Benchmark for K2SrV4O12 (P4/nbm)

Volume
- lab: 16.75 Å³/atom (diffraction)
- calculated, r2SCAN: 16.7 Å³/atom
- calculated, r²SCAN+U: 16.71 Å³/atom